Simulation summary

LiZrPdGa in F-43m by SOGGA -> average volume per atom 15.2 A^3/atom
Sc2ZrO in P63/mmc by SevenNet-0 (machine-learned potential) (remark: doubtful: it relaxed to a cell whose proportions differ from the given one's by over 8%) -> average volume per atom 18.0 A^3/atom
Mg3Sc3Pt2 in P-62m by r2SCAN+rVV10 -> average volume per atom 20.3 A^3/atom
Mg2PbS3 in P-3m1, -1% biaxial strain in the (0001) plane by PET-OMAD-S (machine-learned potential) -> average volume per atom 19.8 A^3/atom
In2AlP3 in P-3m1, -2% biaxial strain in the (0001) plane by r2SCAN+rVV10 -> average volume per atom 18.6 A^3/atom
ZnIn4Sb4S in R3m by r2SCAN+rVV10 -> average volume per atom 31.9 A^3/atom
Sr2HfO3F2 in P4/nmm by SevenNet-l3i5 (machine-learned potential) -> average volume per atom 15.9 A^3/atom
Ga3AlNAs3 in Pmm2 by r2SCAN meta-GGA -> average volume per atom 19.4 A^3/atom
Mg4PdAu3Al2 in C2 by EAM (force field) (remark: doubtful: it relaxed to a cell whose proportions differ from the given one's by over 8%) -> average volume per atom 20.1 A^3/atom
lanthanum scandate (LaScO3) in P63/mmc by HSE06 hybrid DFT -> average volume per atom 15.0 A^3/atom [measured: LaScO3 (Pnma): volume 13.31 Å³/atom (diffraction)]
Au2In2SeS3 in Cm by HSE06 hybrid DFT -> average volume per atom 27.7 A^3/atom
Pd4Se3S5 in P3m1 by optB88-vdW -> average volume per atom 19.3 A^3/atom
ScSnTe in P4/nmm, at 4 GPa by r2SCAN-L -> average volume per atom 23.9 A^3/atom
Ti4AlAsN2 in P-6m2 by MS-B86bl -> average volume per atom 13.1 A^3/atom
Al4N3P in P-43m, +1.5% biaxial strain in the (001) plane by GGA-PBEsol -> average volume per atom 12.8 A^3/atom
BaCuGa in P-6m2 by vdW-DF3-opt1 -> average volume per atom 25.4 A^3/atom
InGa3AsSb3 in R3m, -4.5% biaxial strain in the (0001) plane by DFT-LDA -> average volume per atom 26.1 A^3/atom
NbZr3Ti2N6 in P-3m1 by HSE06 hybrid DFT -> average volume per atom 10.8 A^3/atom
Mg2WRh3 in P4/mmm by GGA-PBEsol -> average volume per atom 14.6 A^3/atom
TiNi2Si in P63/mmc by PET-OMat-S (machine-learned potential) -> average volume per atom 12.6 A^3/atom
InGaAl2Sb3As in Cm by BEEF-vdW -> average volume per atom 30.2 A^3/atom
cobalt distannide (CoSn2) in I4/mcm, -1.2% uniaxial strain along [100] by r2SCAN+SOC -> average volume per atom 17.9 A^3/atom [measured: unstrained CoSn2 (I4/mcm): volume 18.42 Å³/atom (diffraction)]
Ca2ZnNi2 in Immm, +0.8% biaxial strain in the (100) plane by HSE06 hybrid DFT -> average volume per atom 19.6 A^3/atom
In3GaAlAs5 in Cm by GGA-PBEsol -> average volume per atom 25.8 A^3/atom
SrCo3Al2 in P6/mmm by GGA-PBEsol -> average volume per atom 15.3 A^3/atom
Ge3Si2C3 in Fmm2 by HSE12+SOC -> average volume per atom 13.2 A^3/atom
Al2NP in P-4m2 by DFT-LDA -> average volume per atom 14.4 A^3/atom
Pd3In in Pm-3m, +0.75% biaxial strain in the (111) plane by HSE06 hybrid DFT -> average volume per atom 16.2 A^3/atom
NiBi2 in C2/m, at 0.5 GPa by HSEsol -> average volume per atom 22.5 A^3/atom
Tl7Sn3 in C2/m by r2SCAN meta-GGA -> average volume per atom 29.6 A^3/atom
tin monosulfide (SnS) in Pnma, +2.4% uniaxial strain along [001] by CHGNet 0.3.0 (machine-learned potential) (remark: doubtful: it relaxed to a cell whose proportions differ from the given one's by over 8%) -> average volume per atom 25.8 A^3/atom [measured: unstrained SnS (Pnma): volume 24.54 Å³/atom (diffraction)]
Sc2Cd2C in R-3m by PET-OMat-S (machine-learned potential) -> average volume per atom 19.5 A^3/atom